Calculated properties

[DFT-r2SCAN] monoclinic Mg6CdZnO8 (P2/m), under biaxial strain of +1.5% in the (010) plane, other dimensions fixed: average distance from each atom to its closest neighbor = 2.125 angstrom, smallest first-neighbour distance of cadmium = 2.294 angstrom, longest Cd bond length in the first coordination shell = 2.298 angstrom
[PET-OMAD-S (machine-learned potential)] orthorhombic WMoO6 (Cmm2), Cmm2 configuration 1 as starting geometry (remark: without LO-TO splitting): ω_max(Γ) = 1010 1/cm
[PBE+D3(BJ)] wurtzite ZnSe (P63mc): energy relative to zinc blende = 5.29 meV atom⁻¹
[DFT-PBE] wurtzite AlN (P63mc): softest optical mode frequency at q = 0 (negative if unstable) = 235.8 1/cm, orientationally averaged electronic relative permittivity εr,∞ = 4.561, zero-frequency electronic refractive index (directional average) = 2.136, signed birefringence (nε − nω) = 0.051; vs measured: electronic permittivity = 4.6, refractive index = 2.1 (infrared)
[DFT-PBE] Ge7C (P3m1): mass per unit volume = 5.152 g/cc, average distance from each atom to its closest neighbor = 2.314 angstrom, cell parameter a = 3.885 angstrom, lattice parameter c = 12.83 angstrom, average C-site bond length (4 nearest neighbors) = 2.242 angstrom
[DFT-PBEsol] Fe5CoPtNi (P4/mmm), +1.6% uniaxial strain along [010], other dimensions held: average distance from each atom to its closest neighbor = 2.490 angstrom, smallest first-neighbour distance of platinum = 2.563 angstrom, longest Pt bond length in the first coordination shell = 2.658 angstrom
[PBE+D3(BJ)] monoclinic ZrSnS4 (P2/m), at 2 gigapascals (remark: without LO-TO splitting): ω_max(Γ) = 335 1/cm
[DFT-PBE] grattarolaite (Fe3PO7) (remark: not the ground state): cell parameter a = 8.182 angstrom, lattice parameter c = 7.009 angstrom, mass per unit volume = 3.807 g/cc, average distance from each atom to its closest neighbor = 1.764 angstrom, smallest first-neighbour distance of phosphorus = 1.549 angstrom, longest P bond length in the first coordination shell = 1.590 angstrom; vs measured: a = 7.999, c = 6.852 Å (rhombohedral, hexagonal setting, 100 K, synchrotron X-ray powder diffraction), density = 4.06 g/cm³ (single crystal, 298 K, X-ray diffraction)